Simulation summary

Crystal, Symmetry, System, measured, Functional, Result
CaCl2-type CaBr2, -, under uniaxial strain of -0.5% in the [010] direction, -, HSE06@PBE, calculated minimum direct band gap 5.981 eV
ordered Si0.6Ge0.4, R-3m, -, -, rev-vdW-DF2, calculated electronic band gap 0.00 eV
MnB2VO6, R-3, -, -, LAK, D(E) averaged from about 0.2 eV below to about 0.2 eV above EF 0.326 states/eV per atom; spin polarisation of the electronic states near the Fermi level 100 %; largest local spin magnetic moment μ_spin 4.216 Bohr magnetons
PdNi3Ag2Sn2, Pm, "(010) biaxial strain, ε = +0.75%", -, revPBE, "D(E) averaged from about 0.2 eV below to about 0.2 eV above EF 0.627 states/eV per atom; strain energy 0.733 meV per atom; average in-plane normal stress (+ tensile, − compressive) 1.043 GPa"
CoMnFeO4, C2/c, -, -, PBE+U, largest local spin magnetic moment μ_spin 4.290 Bohr magnetons
BiRuFe2O6, R3, "+3% (0001) biaxial strain, out-of-plane dimension fixed", -, DFT (PBE), calculated electronic band gap 0.00 eV
PbZrO2Se, P4/mmm, at 5 GPa, -, DFT (PBE), average volume per atom 18.6 Å³ per atom
CO2, Fd-3m, -, -, DFT-LDA, calculated minimum direct band gap 3.951 eV
Bi3InS3Se3, R3m, "(001) biaxial strain, ε = -1%", -, PBE+D3(BJ), electron effective mass 0.18 m_e
Ag2S, Cmcm, +1.2% biaxial strain in the (100) plane, unstrained Ag2S (P21/c): volume 18.90 Å³/atom (diffraction), DFT (PBEsol), average volume per atom 19.6 Å³ per atom
Fe6CoPd5, P4/mmm, -, -, DFT (PBEsol), magnetization M 1.69 μB per atom
Mo, -, -, -, DFT (PBE), D(E) averaged from about 0.2 eV below to about 0.2 eV above EF 0.624 states/eV per atom; ⟨vF⟩ 7.852 10⁵ m/s